At the EV93 level, MgHg₂ZnTe₄ (#115) shows a computed bandgap energy of 0.79 eV.
According to GFN1-xTB (tight binding), 4H-germanium (+3.6% (112̄0) biaxial strain) has a lowest optical phonon frequency at Γ (imaginary shown as negative) of 42.74 cm^-1.
According to r2SCAN meta-GGA, LiCa₄Ga₃N₆ (#229) has a directionally averaged hole effective mass (harmonic mean) of 0.767 mₑ.
At the DFT (PBEsol) level, Au₂AlBSe₄ (#82) (remark: without LO-TO splitting) shows a highest Γ-point phonon frequency of 530 cm^-1.
At the DFT (PBEsol) level, PbO₂ (lead(IV) oxide) (#12) (uniaxially strained by +3% along [010]) shows a mean atomic volume of 14.8 Å3/atom. Experiment gives unstrained PbO2 (P42/mnm) a volume of 13.87 Å³/atom (diffraction).
According to RS-DDH, Ac₂YTl₃Te₆ (#12) (+1% (010) biaxial strain) has a computed min. direct gap of 2.174 eV.
According to HSE06 hybrid DFT, stannite-type Ag₂ZnGeSe₄ has a formation energy from the elements of -0.41 eV atom⁻¹.
At the r2SCAN meta-GGA level, GaVO₄ (gallium vanadate) (#12) shows a mean atomic volume of 11.3 Å3/atom.
At the DFT (PBEsol) level, SrBa2PbTeSe3 (Pm) (remark: doubtful) shows a directionally averaged hole effective mass (harmonic mean) of 0.692 mₑ.
According to DFT (PBEsol), TaP (R3m) has a density of states within about 0.2 eV of the Fermi energy of 0.474 states/eV per atom, a mean Fermi speed of 3.841 10⁵ m/s, a free-carrier plasma energy averaged over all directions of 4.040 eV, an intraband plasma energy for polarisation parallel to the basal plane of 4.515 eV, a ħω_p,c of 2.862 eV and a direction-averaged ρλ of 14.64 10⁻¹⁶ Ω m².
At the WC level, Zr4InSiN2 (P-6m2) shows a density of states within about 0.2 eV of the Fermi energy of 0.408 states/eV per atom.
At the vdW-DF-cx level, HfV₂C₂ (#166) shows a density of states within about 0.2 eV of the Fermi energy of 0.436 states/eV per atom.
At the r2SCAN meta-GGA level, Ti₃Cu₂NiGaAl₂ (#38) shows a computed bandgap energy of 0.00 eV.
According to GFN1-xTB (tight binding), Ag₇Sn (#225) has a lowest optical phonon frequency at Γ (imaginary shown as negative) of 71.18 cm^-1.
According to MACE-MPA-0 (machine-learned potential), Sr₃Sc₂Li₂O₅Se₂ (#139) has a formation energy from the elements of -2.72 eV atom⁻¹.
At the HSE06 hybrid DFT level, IrSbTe (#198) shows a formation energy from the elements of -0.61 eV atom⁻¹.
At the MEAM (force field) level, Co₃Ni (#221) (3 GPa) (remark: without LO-TO splitting) shows a highest Γ-point phonon frequency of 289 cm^-1.
According to DFT (PBEsol), HfZr₂Pt₃Zn₃ (#38) has a mean atomic volume of 16.9 Å3/atom.
At the MACE-MPA-0 (machine-learned potential) level, Mo2IrRh (P4/mmm) (+2.4% biaxial strain in the (001) plane) shows a lowest optical phonon frequency at Γ (imaginary shown as negative) of 69.11 cm^-1.
According to HSE06 hybrid DFT, Ag₂HgSnS₂TeSe (#8) has a formation energy from the elements of -0.29 eV atom⁻¹.
At the DFT (PBEsol) level, WPt₂ (#139) shows a lowest optical phonon frequency at Γ (imaginary shown as negative) of 75.60 cm^-1.
At the SCAN level, NaCdAs (#187) shows a formation energy from the elements of -0.35 eV atom⁻¹.
At the DFT-LDA level, KInO2 (Pna21) shows a computed min. direct gap of 1.929 eV.
At the HISS+SOC level, LaScNi2Sn2 (P-3m1) shows a mean atomic volume of 20.7 Å3/atom.
At the HSE06 hybrid DFT level, Mg₂Zn₃Al (#166) (+0.8% (0001) biaxial strain) shows a computed bandgap energy of 0.00 eV.
At the DFT (PBEsol) level, Rb₂CaF₄ (#139) shows an ε(0) of 18.2.
According to HSE06 hybrid DFT, Cu2Sb (P63/mmc) has a computed bandgap energy of 0.00 eV. Measurements on Cu2Sb (P4/nmm) find a band gap of 0 eV (a metal, no gap).
According to r2SCAN meta-GGA, Na₂PdPtP₂S₈ (#69) has a directionally averaged hole effective mass (harmonic mean) of 1.534 mₑ, an ω_max(Γ) of the simulation cell of 580.1 cm^-1 and a formation energy referenced to the I4/mcm phases of NaPdPS₄ and NaPtPS₄ of -0.333 meV per atom.
At the BLYP level, Sr2Ag2PSb (Amm2) shows a density of states within about 0.4 eV of the Fermi energy of 0.107 states/eV per atom.
According to PET-OMat-S (machine-learned potential), Ba₃Sb₂O₈ (#166) ((0001) plane strained biaxially by +2.4%, remaining dimensions unchanged) has an elastic strain energy of 7.575 meV per atom and an avg. in-plane stress (+ = tension) of 2.599 GPa.
At the sX-LDA level, Ga₂PAs (#11) shows a computed min. direct gap of 0.749 eV. In the lab, GaP0.5As0.5 (alloy, F-43m) shows a smallest direct gap of 2.04 eV (polycrystal, 1e+17 carriers per cm³, 300 K, electroreflectance).
According to DFT (PBEsol), CaTl2SiSe4 (I-42m) (remark: doubtful) has an ε(0) of 24.2.